First-principles data

formula & space group & case & method & remark & result & measured \\
\hline
hcp Pb & - & (0001)-oriented surface, 14.9 Å slab & PBE & - & workfunction 3.78 eV & Pb (Fm-3m): work function = 4 eV (value at 0 K) \\
Mo$_3$WTe$_6$S$_2$ & Pm & - & PW91 & - & harmonic mean of the directional hole effective masses 1.816 m0 & - \\
WSeS & - & two-dimensional structure & PBE & doubtful & E$_{vac}$ − E$_{VBM}$ 5.48 eV & - \\
phenacite-type Ge$_3$N$_4$ & - & (0001)-oriented surface, 7.8 Å slab & SevenNet-l3i5 (machine-learned potential) & - & specific surface energy 1.97 J/m² & - \\
SnGeBi$_4$Se$_8$ & Cm & two-dimensional structure, number of layers: 2 & PBEsol+D3(BJ) & doubtful & workfunction 5.38 eV & - \\
CoAuSb4 & P2/m & (110) surface, 9.5 Å film & PBEsol & - & average nearest-neighbor distance ⟨d$_{NN}$⟩ 2.479 angstrom; distance between the top and bottom atomic planes of the slab 7.313 angstrom; shortest interatomic distance 2.380 angstrom & - \\
Al$_3$CoTi$_2$ & P4mm & - & LDA & - & DOS within ~0.4 eV of E$_F$ 0.816 states/eV per atom & - \\
ZrSiO$_4$ & I4$_1$/amd & (110)-oriented surface, 9.4 Å slab & PBEsol & - & E$_{vac}$ − E$_{CBM}$ 3.56 eV & - \\
Cd2SnO4 & - & (010) film, about 10 Å thick & HSE06 & - & E$_{vac}$ − E$_{CBM}$ 4.83 eV & - \\
3R-WS2 & R3m & sheet, 4 layers & r²SCAN+rVV10 & doubtful & E$_{vac}$ − E$_{VBM}$ 5.11 eV & WS2 (R3m): ionisation energy = 5.74 eV (film, 1 layer) \\
roquesite (InCuS$_2$) & - & (110)-oriented surface, 9.9 Å slab & HSE06 & - & E$_{vac}$ − E$_{VBM}$ 5.83 eV & InCuS2 (I-42d): ionisation energy = 5.05 eV \\
rhombohedral FeBiO$_3$ & R3c & V$_{\mathrm{Fe}}^{×}$ center, calculated in a cell of 30 atoms & r²SCAN & - & mean radial shift ⟨Δr⟩ of the defect's first neighbours (negative if inward) 0.188 angstrom; greatest distance moved by any host atom 0.261 angstrom & - \\
In$_2$CS & P3m1 & - & MACE-MPA-0 (machine-learned potential) & - & bulk modulus B$_0$ 41 GPa & - \\
Ta2Se3S & P3m1 & - & PBE+D3(BJ) & - & volume per atom 20.4 Å3/atom & - \\
ZrGeSi & F222 & (110) surface, 8.9 Å film & PBE & - & DOS within ~0.4 eV of E$_F$ 0.576 states/eV per atom & - \\
NiCoFe$_2$B$_2$ & Fmm2 & (110)-oriented surface, 5.3 Å slab & LDA & - & magnetic moment per atom 0.78 μ_B/atom & - \\
WIrO$_5$ & Amm2 & - & PBEsol & - & E$_{form}$ -1.45 eV per atom & - \\
PtAu & - & (110)-cut slab, t ≈ 8 Å, outermost Au atoms replaced with Al & PBE & - & workfunction 4.87 eV & - \\
Ga$_2$In$_2$TeSe$_3$ & - & two-dimensional structure & LDA & doubtful & E$_{vac}$ − E$_{VBM}$ 5.79 eV & - \\
MnNb & Cmmm & (010)-oriented surface, 6.7 Å slab & PBEsol & - & DOS within ~0.2 eV of E$_F$ 1.118 states/eV per atom; spin polarization ratio near the Fermi energy 0.30 %; largest atomic spin magnetic moment 1.813 μ_B & - \\
Mo$_3$TiCN$_3$ & P3m1 & V$_{\mathrm{N}}^{×}$ center (site 2 of 3), calculated in a cell of 32 atoms & PBE & - & DOS within ~0.4 eV of E$_F$ 0.387 states/eV per atom & - \\
YbMg$_2$SbBi & P3m1 & - & PBE & - & elastic stiffness constant C$_{33}$ 65.11 GPa; elastic stiffness constant C$_{44}$ 27.43 GPa; polycrystalline Poisson's ratio ν (Hill average) 0.227 & - \\
ordered MoS$_{0.5}$Se$_{1.5}$ & P2/m & two-dimensional structure, 1L nanosheet & PBE+D3(BJ) & - & cleavage energy E$_{cl}$ 0.54 J/m² & - \\
rock-salt YP & Fm$\bar{3}$m & - & SCAN & - & calculated electronic band gap 0.00 eV & band gap = 1.0 eV \\
GaInPSb & R3m & - & PBE & - & DOS within ~0.2 eV of E$_F$ 0.153 states/eV per atom; average v$_F$ 3.629 10⁵ m/s & - \\
ordered Ta$_{0.4}$Nb$_{0.6}$N & C2 & (100)-oriented surface, 15.5 Å slab & PBE & - & calculated electronic band gap 0.00 eV & - \\
Be$_4$Ag$_3$LiP$_4$ & I4mm & - & PET-OMat-S (machine-learned potential) & - & volume per atom 14.2 Å3/atom & - \\
TaVO$_4$ & Cmmm & (010)-oriented surface, 6.7 Å slab & PBEsol & - & average nearest-neighbor distance ⟨d$_{NN}$⟩ 1.920 angstrom; distance between the top and bottom atomic planes of the slab 6.110 angstrom; shortest interatomic distance 1.870 angstrom & - \\
SnRbCsI$_6$ & F$\bar{4}$3m & - & revPBE & - & E$_{form}$ -0.95 eV per atom & - \\
ordered Sb$_2$Se$_{0.5}$Te$_{2.5}$ & P2/m & - & MACE-MPA-0+D3(BJ) (machine-learned potential) & - & E$_{form}$ -0.17 eV per atom & - \\
Ga$_2$InAsSb$_2$ & P3m1 & - & LDA & - & DOS within ~0.4 eV of E$_F$ 0.088 states/eV per atom & - \\
GaCr$_2$C MAX phase & - & - & PBE & - & DOS within ~0.2 eV of E$_F$ 0.799 states/eV per atom & - \\